First-principles data

| Crystal | Symmetry | Case | measured | Theory | Remark | Computed smallest direct gap [eV] |
|---|---|---|---|---|---|---|
| Ga3AlN4 | P-43m | +3% biaxial (110) strain at constant perpendicular cell length | Ga3AlN4 (alloy, P63mc): band gap 3.95 eV (film, 106 nm, 300 K, spectroscopic ellipsometry) | HSE06@PBE | - | 3.208 |
| In2ClI | Amm2 | +3.6% biaxial strain in the (001) plane, other dimensions held | - | HSE06 | - | 1.900 |
| tetragonal SiS2 | I-42d | - | - | HSE06@PBE | - | 3.926 |
| wurtzite CdS | P63mc | - | band gap 2.45 eV (wurtzite) | GW (G₀W₀@PBE) | - | 2.040 |
| HfTi2GeO8 | Imm2 | on the lattice of HfSn2GeO8 | - | HSE06 | - | 2.712 |
| Ge3SeTe2 | C2/m | - | - | HSEsol | - | 0.508 |
| In4Te3S | Cmmm | +1.6% biaxial strain parallel to (001) | - | HSE06@PBE | - | 0.650 |
| Pb4SSeTe2 | Pmm2 | +0.8% biaxial strain parallel to (001) | - | HSE06 | doubtful: the step to a band edge, which was taken from another method's bands, may not hold here | 1.043 |
| LiBiHf2O6 | P4/mmm | - | - | mBJ | - | 3.543 |
| Mg2Br3I | P3m1 | +3% uniaxial strain along [11-20] | - | HSE06@PBE | - | 3.886 |
| BiSbSTe2 | Cm | - | - | LDA | - | 0.245 |
| Mg4Bi2O9 | P-3c1 | - | - | PBEsol | - | 1.168 |